Zr6ZnSn in Pm-3 | PET-OMat-S (machine-learned potential) | volume per atom 22 Å³/atom
Pb4Se2STe in No. 8, uniaxially strained by +2% along [001], zero transverse strain | PET-MAD-S 1.6 (machine-learned potential) (remark: without LO-TO splitting) | highest-frequency Γ mode without LO–TO splitting 167 cm^-1
LaPtC2 in No. 38 | DFT (PBEsol) | minimum optical phonon frequency ω_min at the Γ point (imaginary modes negative) 122.9 cm^-1
CaCdZn2Te4 in No. 160 | MACE-MPA-0 (machine-learned potential) | volume per atom 35 Å³/atom
BSi2As in No. 122 | PET-OMAD-S (machine-learned potential) | ΔEf -0.1 eV/atom
ZrGe in No. 63, under biaxial strain of -3% in the (001) plane | DFT (r2SCAN) | lattice parameter along the a axis 3.714 Å | lattice constant b 9.839 Å | unit cell dimension c 3.977 Å | crystal density 7.487 g/cm3 | average nearest-neighbor distance 2.647 Å | min. Zr–1NN distance 2.672 Å
cubic Cs2NaAlF6, under biaxial strain of +1% in the (001) plane | DFT (r2SCAN) | minimum optical phonon frequency ω_min at the Γ point (imaginary modes negative) 85.27 cm^-1
Hg2SnSiAs4 in No. 82, under biaxial strain of -1% in the (001) plane | DFT (r2SCAN) | volume per atom 26 Å³/atom
Ca2OBrI in No. 12 | SevenNet-l3i5 (machine-learned potential) | incompressibility 20 GPa
ScTiB4 in No. 191 | LDA (VWN) | density of states N(E) averaged over approximately EF ± 0.2 eV 0.260 states/eV per atom
Cs2AgCl in No. 123 | SevenNet-l3i5 (machine-learned potential) | stiffness matrix element C44 3.76 GPa | isotropic Poisson ratio (VRH) 0.253 | polycrystalline longitudinal elastic wave velocity vl 2.093 km s⁻¹ | transverse elastic wave velocity in the polycrystal 1.204 km s⁻¹ | θD^el 114.9 K
AlGa4P4Sb in R3m | PET-MAD-S 1.6 (machine-learned potential) | ΔEf -0.5 eV/atom
Pd3Bi in No. 59 | DFT (PBEsol) (remark: without LO-TO splitting) | highest-frequency Γ mode without LO–TO splitting 175 cm^-1
hexagonal HfB2, uniaxially strained by +3% along [11-20], zero transverse strain | DFT (r2SCAN) | average nearest-neighbor distance 2.041 Å | min. B–1NN distance 1.805 Å | first-shell B bond distance (max.) 1.854 Å
LiCdPTe4 in No. 82 | DFT (PBEsol) | computed direct gap Eg,dir 1.026 eV
CrB4 in No. 71, uniaxial strain ∥ [100]: -0.8% | DFT (r2SCAN) | volume per atom 7 Å³/atom [expt.: unstrained CrB4 (Immm): volume 7.45 Å³/atom (diffraction)]
Au2As in No. 71 | hybrid DFT (HSE06) (remark: doubtful: it includes the strain energy of another functional's geometry) | ΔEf 0.2 eV/atom
Rb2NaInF6 in No. 87, under biaxial strain of +1.2% in the (110) plane | hybrid DFT (HSE06) | computed band gap 7.7 eV
Ga4AlN5 in R3m | DFT (r2SCAN) | crystal density 5.581 g/cm3 | average nearest-neighbor distance 1.928 Å | lattice parameter along the a axis 3.162 Å | unit cell dimension c 38.74 Å | ⟨dNN⟩ (N site, 4-fold coordination) 1.937 Å
Li2SrSnSe4 in No. 121 | DFT (r2SCAN) | low-frequency dielectric constant 11
rhombohedral LaGaO3 in R-3c, +3.6% biaxial strain in the (0001) plane, other dimensions held | DFT (r2SCAN) (remark: without LO-TO splitting) | highest-frequency Γ mode without LO–TO splitting 625 cm^-1
AlB4N5 in No. 160 | DFT (PBEsol) | ΔEf -1.2 eV/atom
Fr6H2BrCl3 in Cm, +1.5% biaxial strain in the (100) plane | HISS | computed band gap 4.0 eV
Ga4Si in No. 87 | MACE-MPA-0 (machine-learned potential) (remark: doubtful: it relaxed to a cell whose proportions differ from the given one's by over 8%) | stiffness matrix element C11 52.50 GPa | stiffness matrix element C12 54.59 GPa | stiffness matrix element C13 60.39 GPa | stiffness matrix element C33 79.38 GPa | stiffness matrix element C44 14.76 GPa